{"formula": "Al3Sc2In2N7", "sg": "I4/mmm", "case": "+1.5% biaxial strain in the (001) plane", "xc": "DFT-LDA", "calculated minimum vertical band gap [eV]": 0.660}
{"formula": "Co2Nb", "sg": "P6_3/mmc", "case": "ε_biax = -3% in the (10-10) plane", "xc": "DFT (PBEsol)", "lattice parameter c [Å]": 7.421, "mass density [g/cm3]": 9.862, "avg. NN distance r_NN [Å]": 2.411, "min. Nb–1NN distance [Å]": 2.667, "largest Nb–ligand distance in the first coordination shell [Å]": 2.922, "ε_zz (z normal to the (10-10) plane) [%]": 2.573}
{"formula": "NiW7", "sg": "Im-3m", "xc": "DFT (r2SCAN)", "cell volume per atom [Å^3/atom]": 15.4}
{"formula": "PdNiPt2Zr4", "sg": "P1", "case": "P1 atomic arrangement with 56% mixed pairs", "xc": "BEEF-vdW", "density of states within about 0.4 eV of the Fermi energy [states/eV per atom]": 0.855}
{"formula": "stannous telluride", "sg": "Pnma", "case": "+1% strain along the [010] axis, no transverse cell relaxation", "xc": "r2SCAN+rVV10", "ΔE vs. the undeformed cell [meV/atom]": 0.603, "uniaxial stress (tension positive) [GPa]": 0.618}
{"formula": "ordered Ba0.5Sr0.5ZrO3", "sg": "R3m", "xc": "hybrid DFT (HSE06)", "calculated minimum vertical band gap [eV]": 4.891, "directionally averaged hole effective mass (harmonic mean) [m_0]": 1.284}
{"formula": "AgNdSeTe", "sg": "R-3m", "xc": "MACE-MPA-0+D3(BJ) (machine-learned potential)", "remark": "without LO-TO splitting", "highest Γ-point phonon frequency [cm^-1]": 173}
{"formula": "HfPdAg", "sg": "I4mm", "xc": "DFT (r2SCAN)", "bulk elastic modulus [GPa]": 154}
{"formula": "PbNiH6", "sg": "R-3m", "case": "(10-10)-plane biaxial strain: +2.4%, cell clamped out of plane", "xc": "DFT (PBEsol)", "calculated electronic band gap [eV]": 2.14}
{"formula": "CaNiN", "sg": "P42/mmc", "xc": "DFT (PBEsol)", "cell volume per atom [Å^3/atom]": 14.3, "measured": "volume 14.98 Å³/atom (diffraction)"}
{"formula": "Co3Ru4Mo", "sg": "Cmm2", "case": "pressure: 1.5 GPa", "xc": "DFT (r2SCAN)", "density of states within about 0.2 eV of the Fermi energy [states/eV per atom]": 0.977, "spin polarization near the Fermi level [%]": -6.07, "largest single-site spin moment (m_max) [Bohr magnetons]": 1.438}
{"formula": "AuVTi2", "sg": "P4/mmm", "xc": "DFT (r2SCAN)", "cell volume per atom [Å^3/atom]": 15.8}
{"formula": "AlPdLa", "sg": "P-6m2", "xc": "AM05", "formation energy [eV atom⁻¹]": -0.66}
{"formula": "CdHg3S4", "sg": "P-43m", "case": "-1.5% biaxial strain in the (110) plane", "xc": "MACE-MPA-0+D3(BJ) (machine-learned potential)", "cell volume per atom [Å^3/atom]": 25.5}
{"formula": "TlPdSr", "sg": "P-62m", "xc": "PET-OMat-S (machine-learned potential)", "wavenumber of the lowest-lying optical phonon at the Brillouin zone centre (negative if imaginary) [cm^-1]": 53.35}
{"formula": "beta-mercury(II) sulfide", "sg": "F-43m", "case": "ε_biax = +0.75% in the (001) plane", "xc": "Stillinger-Weber (force field)", "ΔE vs. the undeformed cell [meV/atom]": 0.701, "average in-plane stress (tensile positive) [GPa]": 0.593}